First-principles data

BEEF-vdW run on Fe7Ni3 (C2/m), -1% uniaxial strain along [001] finished: net magnetic moment = 1.89 μB per atom [measured: unstrained Fe0.7Ni0.3 (alloy): saturation moment per atom = 2.272 μB (2 K, mean moment, mainly bcc with minor fcc before annealing)]
mBEEF run on CrZrTaC3 (Imm2) finished: net magnetic moment = 0.44 μB per atom
GGA-PBEsol run on RbMnP (P4/nmm) finished: net magnetic moment = 0.54 μB per atom
SCAN+rVV10 run on TiPd2Co (P4/mmm) finished: net magnetic moment = 0.21 μB per atom
RS-DDH run on NiO (R-3m) finished: net magnetic moment = 0.00 μB per atom
r²SCAN run on MnIrZn4 (Immm) (remark: not the ground state) finished: net magnetic moment = 0.70 μB per atom
PBEsol+SOC run on L10 FePt finished: net magnetic moment = 1.59 μB per atom [measured: net moment = 1.7 μB/atom]
WC run on PuCo2Si2 (Fmmm) finished: net magnetic moment = 0.00 μB per atom
HISS run on Co3CuSn4 (P3m1) finished: net magnetic moment = 0.71 μB per atom
AM05 run on Sr2ZrIrO6 (C2/m) finished: net magnetic moment = 0.04 μB per atom
GGA-PBEsol run on GdHgGa (P63/mmc), +2% uniaxial strain along [1-100], other dimensions held finished: net magnetic moment = 2.47 μB per atom
MS0 run on Mn2Ru4SiGe (P4/mmm) finished: net magnetic moment = 0.75 μB per atom
mBEEF run on Sr2RuRhO6 (R-3) finished: net magnetic moment = 0.30 μB per atom
GGA-PBEsol run on FeRu4CoAl6 (Amm2) (remark: not the ground state) finished: net magnetic moment = 0.18 μB per atom
HSE run on Mo3Cr2C2N3 (I4mm) (remark: doubtful) finished: net magnetic moment = 0.48 μB per atom
r²SCAN run on alpha-TeVO4, +1% biaxial strain in the (100) plane finished: net magnetic moment = 0.17 μB per atom